Calculated properties

| Formula | Symmetry | System | Theory | Remark | Result | observed |
|---|---|---|---|---|---|---|
| CaCu3O4 | Cmmm | -1% uniaxial strain along [010] | WC | - | density of states within about 0.2 eV of the Fermi level 0.375 states/eV per atom; largest spin moment on one atom 0.000 μB | - |
| BaLa3Te4 | Cmmm | - | PET-MAD-S 1.6 (machine-learned potential) | - | volume 36 Å³ per atom | - |
| BaPbTi2O6 | Amm2 | - | r²SCAN | - | lattice constant a 7.881 Å; lattice constant b 5.662 Å; lattice constant c 5.725 Å; density 6.972 g/cm³; mean distance to the nearest neighbour 2.034 Å; shortest distance from O to its first shell of neighbours 1.858 Å | - |
| AuCd-type MoPt | - | - | r²SCAN | - | lattice constant a 4.481 Å; lattice constant b 2.732 Å; lattice constant c 4.956 Å; density 15.93 g/cm³; mean distance to the nearest neighbour 2.732 Å | a = 4.475, b = 2.729, c = 4.914 Å (on the paper's own axes); MoPt (phase not stated): density 15.7 g/cm³ (approximate) |
| MoMnCu6 | P-6m2 | keeping the MoMnCo6 lattice | r²SCAN | - | density of states within about 0.2 eV of the Fermi level 0.566 states/eV per atom; spin polarisation near the Fermi level -26.02 %; largest spin moment on one atom 3.923 μB | - |
| Rb2AgCl | Cmcm | - | SevenNet-0 (machine-learned potential) | - | bulk modulus 10 GPa | - |
| TaZr4W5 | P4/mmm | keeping the TaNb4W5 lattice | PET-MAD-S 1.6 (machine-learned potential) | - | elastic constant C44 45.44 GPa; Poisson's ratio (Hill average) 0.441; longitudinal speed of sound in a polycrystal 3.756 km/s; transverse speed of sound in a polycrystal 1.224 km/s; elastic Debye temperature 161.3 K | - |
| MgHgMn2Te4 | R3m | - | HSE | not the ground state | lattice constant a 4.583 Å; lattice constant c 44.52 Å; density 5.199 g/cm³; mean distance to the nearest neighbour 2.790 Å | - |
| Si2HCl5 | P21/c | - | rVV10 | - | volume 25 Å³ per atom | - |
| AlSe2 | P-3m1 | - | r2SCAN+rVV10 | - | density of states within about 0.2 eV of the Fermi level 0.622 states/eV per atom; mean Fermi velocity 5.450 10⁵ m/s | - |
| Ca4PbO5 | I4 | - | r²SCAN | - | formation energy -2.8 eV per atom | - |
| PbNbNO2 | P4/mmm | at 12 gigapascals | GGA-PBEsol | - | volume 13 Å³ per atom | - |
| LaMn2In2B | P4/mmm | - | PET-OMat-S (machine-learned potential) | without LO-TO splitting | highest zone-center phonon frequency 511 cm⁻¹ | - |
| Nb2Si3C5 | I-4m2 | (001) plane strained biaxially by -3.6% | SCAN | - | density of states within about 0.2 eV of the Fermi level 0.255 states/eV per atom | - |
| LaMn2 | Fd-3m | - | r²SCAN | not the ground state | formation energy 0.2 eV per atom | - |
| Cu3SbTe4 | Pmm2 | atomic ordering with Aem2 symmetry | GGA-PBEsol | - | volume 27 Å³ per atom | - |